## PbSn3Ti12 [Imm2, #44]
HSE results
calculated band-gap energy: 0.00 eV

## Au3In3S3SeTe2 [Cm, #8]
PBEsol+D3(BJ) results
remark: doubtful: it includes the strain energy of another functional's geometry
ΔH_mix relative to AuInSTe (R3m) and AuInSSe (R3m): 2.618 meV/atom

## Mg3Y3Cu2Zn [P31m], Fe substituting for Cu, 1 in 6
vdW-DF3-opt1 results
DOS within ~0.4 eV of EF: 0.807 states/eV per atom

## Ni2SnZr2 [P42/mnm, #136], (100) facet, 10.5 Å slab
HSE results
remark: doubtful: it includes the strain energy of another functional's geometry
surface formation energy: 2.02 J m-2

## CoGa2Mn [I4/mmm, #139]
GGA-PBEsol results
DOS within ~0.4 eV of EF: 0.678 states/eV per atom
maximum spin magnetic moment on a single atom: 2.606 Bohr magnetons

## Rb2KTlI4 [P2/m], neutral Tl vacancy, 32-atom cell, from the pure elements
DFT-LDA results
remark: doubtful: it includes the strain energy of another functional's geometry
energy of formation: 2.19 eV

## CaO10V4 [Pm, #6], Ti at the vanadium position (Ti_V) (site 2 of 4), substitution level 1/8
GGA-PBEsol results
remark: doubtful: the cell isn't fully relaxed
substitution energy E_sub: -1.43 eV

## Lu2O7TiZr [Imma, #74]
MACE-MPA-0 (machine-learned potential) results
remark: doubtful: the cell and its end members may not have kept one structure
ΔH_mix relative to Lu2Ti2O7 (Fd-3m) and Lu2Zr2O7 (Fd-3m): -2.107 meV/atom

## Cr3Ni [Pm-3n], Zn substituting for Ni, 1 in 8
optB88-vdW results
remark: doubtful: it includes the strain energy of another functional's geometry
substitution energy E_sub: 0.48 eV

## Au2SnSr2 [C2/m, #12]
r²SCAN results
mean atomic volume: 27.5 Å3/atom

## InSr2Zn6 [P-3m1, #164]
HSE results
formation energy per atom: -0.21 eV/atom

## Hf2Mo2C3 [C2/m], (001) surface, 15.6 Å film
HSE12s results
remark: doubtful: it includes the strain energy of another functional's geometry
surface formation energy: 2.45 J m-2

## PS4Sb [C2221, #20], Bi at the Sb position (BiSb), substitution level 1/8
HSE results
calculated largest energy gap near the Fermi level: 2.767 eV
calculated gap between the highest occupied and lowest unoccupied levels: 2.767 eV

## CoIrNb [P63/mmc, #194]
SevenNet-0 (machine-learned potential) results
lowest Γ-point phonon frequency excluding acoustic modes (imaginary reported as negative): -70.07 cm^-1

## Co8MoNb2Ta [Cm, #8], neutral Co vacancy (VCo) (site 3 of 4), 36-atom simulation cell
r²SCAN results
average outward breathing displacement of the defect's nearest neighbours: -0.037 Å
maximum host-atom displacement Δr_max: 0.085 Å

## InAlNSb [P3m1], (11-20) surface, 3.9 Å film
TM results
conduction band minimum below the vacuum level: 3.54 eV

## AsBi2La4N2 [C2/m, #12], (010) facet, 4.2 Å slab
HSE results
calculated band-gap energy: 0.00 eV

## SiZr2 [I4/mcm, #140]
r²SCAN results
mean atomic volume: 19.4 Å3/atom
experiment: volume = 19.39 Å³/atom (diffraction)

## Cu2P [Fm-3m, #225], (111) facet, 9.4 Å slab
GGA-PBEsol results
DOS within ~0.2 eV of EF: 0.535 states/eV per atom

## Co2Fe9Pt [P4/mmm, #123], neutral Fe vacancy (VFe) (next to 4 Co and 10 Fe), 24-atom supercell, referenced to the pure elements
HSE results
remark: doubtful: it includes the strain energy of another functional's geometry
energy of formation: 2.36 eV

## Ni4PdPt2 [R3m, #160]
GGA-PBEsol results
DOS within ~0.2 eV of EF: 1.601 states/eV per atom
spin polarization near EF: -67.70 %
maximum spin magnetic moment on a single atom: 0.832 Bohr magnetons

## Ti2Cr [I4/mmm], (101) surface, 8.7 Å film
DFT-LDA results
DOS within ~0.2 eV of EF: 1.707 states/eV per atom

## AlPd2Sr [R-3m, #166], (10-10) facet, 10.0 Å slab
optB88-vdW results
calculated band-gap energy: 0.00 eV

## orthorhombic LaScO3 [Pnma], S substituting for O (4-fold site), 1 in 24
r2SCAN+D3(BJ) results
substitution energy E_sub: 3.87 eV

## HMgN [Ama2, #40], (110) facet, 7.0 Å slab
r²SCAN results
surface formation energy: 1.09 J m-2

## Sn6Sb2TeSe3 [P-1], neutral Sn vacancy (next to 3 Sb and 3 Se), 36-atom cell
r²SCAN results
remark: doubtful: the cells may differ in a second way, such as a distortion that only some of them made, so their differences needn't come from the stated change
DOS within ~0.4 eV of EF: 0.409 states/eV per atom

## AuCu2InS4 [I-42m, #121], neutral Au vacancy (VAu), 32-atom supercell, referenced to the pure elements
r²SCAN results
energy of formation: 0.90 eV

## AuC2SbTi4 [P-6m2, #187], neutral Au vacancy (VAu), 32-atom simulation cell
HISS results
DOS within ~0.4 eV of EF: 0.411 states/eV per atom

## AuIn8Pd6 [R-3, #148]
PET-OMat-S (machine-learned potential) results
lowest Γ-point phonon frequency excluding acoustic modes (imaginary reported as negative): 27.81 cm^-1

## Co3Si4Zr2 [P21/c, #14]
GGA-PBEsol results
lattice parameter a: 7.270 Å
lattice constant b: 6.750 Å
cell length c: 5.157 Å

## Sn2TaTi3 [P-3m1, #164], (10-10) facet, 4.0 Å slab
r2SCAN+SOC results
DOS within ~0.2 eV of EF: 1.576 states/eV per atom

## CoIr2Ru [P4/mmm, #123]
GGA-PBEsol results
lattice parameter a: 2.665 Å
cell length c: 7.306 Å
density ρ: 17.42 g cm⁻³
mean nearest-neighbour (NN) spacing: 2.603 Å
shortest nearest-neighbor distance: 2.582 Å